α-Ti [P63/mmc], +1% uniaxial strain along [11-20] by DFT-LDA → volume 16.2 Å³/atom; vs lab value: unstrained Ti (P63/mmc): volume 17.64 Å³/atom (diffraction)